Computed values

With WC, we obtain for YReIr2Si2 in Cmmm (remark: doubtful) a DOS within ~0.2 eV of EF of 0.751 states/eV per atom. With PET-OMat-S (machine-learned potential), we obtain for K4SrSe2I2 in P4/mmm a V/N of 47.9 Å3/atom. Calculations on NaLiClI in R3m (pressurized to 2 GPa) with CHGNet 0.3.0 (machine-learned potential) yield a V/N of 23.3 Å3/atom. Calculations on Co4GaGe3 in R3 (-1% isotropic strain within the (11-20) plane) with CHGNet 0.3.0 (machine-learned potential) yield a strain-induced change in total energy of 1.188 meV atom⁻¹ and a ⟨σ∥⟩ (tension positive) of -1.480 GPa. With PBEsol, we obtain for Ba2HfZrO6 in Fm-3m (-0.5% biaxial strain in the (001) plane) (remark: doubtful) a directionally averaged hole effective mass (harmonic mean) of 1.152 m_0. With SCAN, we obtain for MnFePtNi in Pmmm (+2.25% shear, axes [100] and [010]) a magnetic moment per atom of 0.00 μ_B/atom. With PBEsol0, we obtain for TiAsCl in P3m1 a calculated E_gap of 1.83 eV. With r2SCAN, we obtain for LaB6 in Pm-3m a bulk modulus B0 of 180 GPa. When LaB6 (Pm-3m) is measured, the bulk modulus is 170 GPa (single crystal, 200 K, ultrasonic). With LDA, we obtain for BiVS4 in P2/m (remark: doubtful: it includes the strain energy of another functional's geometry) a ΔHf of -0.63 eV/atom. Calculations on Ag4Te3 in R-3m with WC yield a DOS within ~0.2 eV of EF of 0.553 states/eV per atom. With PBE, we obtain for Ta3AlC2 in P6_3/mmc (+3.6% isotropic strain within the (0001) plane) a DOS within ~0.4 eV of EF of 0.313 states/eV per atom. Calculations on Mn3Co2Ni in P4/mmm with PBE yield a DOS within ~0.2 eV of EF of 0.785 states/eV per atom, a degree of spin polarisation around EF of 60.78 % and a largest local spin magnetic moment μ_spin of 3.276 Bohr magnetons. With PBE, we obtain for Sr2ZrSnO6 in I4/m (+2% biaxial strain in the (110) plane) (remark: doubtful) an effective mass of electrons of 0.46 m_0. With LDA, we obtain for Zn6STe5 in Cm (+2% biaxial strain in (010), no Poisson relaxation) a calculated E_gap of 0.45 eV. Calculations on FeCoO3 in R-3 with PBE yield a calculated E_gap of 0.00 eV. With PBE+D3(BJ), we obtain for SnSSe in P-3m1 a V/N of 24.0 Å3/atom. Calculations on cubic indium arsenide in F-43m (+1% isotropic strain within the (110) plane) with PBE yield a lowest zone-center optical phonon frequency (negative if imaginary) of 196.6 cm⁻¹. With HSE06@PBE, we obtain for ZnSiO3 (zinc metasilicate) in C2/m (ε = -2.25% along [010], all other strain components zero) a calculated lowest direct bandgap of 4.864 eV. With PBEsol, we obtain for Si4C3Ge in Cm a distance from silicon to the closest atom in its first coordination shell of 1.894 angstrom and a distance from Si to its farthest first-shell neighbor of 2.090 angstrom. With PBEsol, we obtain for Cs4Au6S5 in P31m (+3% isotropic strain within the (0001) plane) a lattice parameter along the a axis of 10.57 angstrom, a c lattice constant of 5.133 angstrom, a density of 6.261 g cm⁻³, an average nearest-neighbor distance of 2.644 angstrom, a distance from cesium to the closest atom in its first coordination shell of 3.552 angstrom and a distance from Cs to its farthest first-shell neighbor of 4.558 angstrom. Measurements on unstrained Cs4Au6S5 (P31m) find a = 10.243, c = 5.29 Å (diffraction). Calculations on C16 Zr2Fe ([100] axis strained uniaxially by +1%) with SCAN yield a DOS within ~0.2 eV of EF of 0.850 states/eV per atom. Calculations on natisite-type Li2TiGeO5 (pressurized to 15 GPa) with LDA yield a directionally averaged hole effective mass (harmonic mean) of 1.321 m_0. With PBE, we obtain for FeZnTe2 in P-4m2 (remark: doubtful) a DOS within ~0.4 eV of EF of 0.738 states/eV per atom. Calculations on Ba3HfTi2O9 in Amm2 ([001] axis strained uniaxially by +2.4%) with r2SCAN yield a lattice parameter along the a axis of 11.96 angstrom, a lattice constant b of 5.797 angstrom, a c lattice constant of 5.970 angstrom, a density of 6.660 g cm⁻³, an average nearest-neighbor distance of 2.106 angstrom and a distance from titanium to the closest atom in its first coordination shell of 1.844 angstrom. With PBEsol, we obtain for ZrTi2N3 in P-3m1 (-3% isotropic strain within the (0001) plane) a lattice parameter along the a axis of 2.971 angstrom, a c lattice constant of 7.675 angstrom, a density of 6.481 g cm⁻³, an average nearest-neighbor distance of 2.113 angstrom, a distance from zirconium to the closest atom in its first coordination shell of 2.234 angstrom and a distance from Zr to its farthest first-shell neighbor of 2.234 angstrom. With PBE, we obtain for high quartz (silica) a V/N of 13.9 Å3/atom. As measured, it has a volume of 13.23 Å³/atom (diffraction). With GW (G₀W₀@LDA), we obtain for zinc-blende cadmium telluride a calculated E_gap of 1.40 eV. In experiments on it, the band gap is 1.4 eV (p-type electrode). Calculations on K2Ti7Mn2O19 in C2/m with PBE+U yield a ΔHf of -2.93 eV/atom. With SevenNet-0+D3(BJ) (machine-learned potential), we obtain for Cd2Mn2SeTe3 in Cm (+4.5% isotropic strain within the (001) plane) a strain-induced change in total energy of 11.62 meV atom⁻¹ and a ⟨σ∥⟩ (tension positive) of 1.383 GPa. Calculations on rock-salt sodium fluoride (ε = +2% along [110], all other strain components zero) with PBE yield a lowest zone-center optical phonon frequency (negative if imaginary) of 205.5 cm⁻¹. Calculations on ordered Ba0.5Sr0.5F2 in P4/nmm with PBEsol yield a stiffness matrix element C44 of 28.17 GPa, a VRH Poisson's ratio of 0.310, a longitudinal sound speed in the polycrystalline material of 4.739 km s⁻¹, a polycrystalline transverse sound velocity of 2.486 km s⁻¹ and an elastic-constant Debye temperature TD of 318.5 K. With HSE06, we obtain for HfMoTi2O8 in P422 a largest local spin magnetic moment μ_spin of 1.714 Bohr magnetons.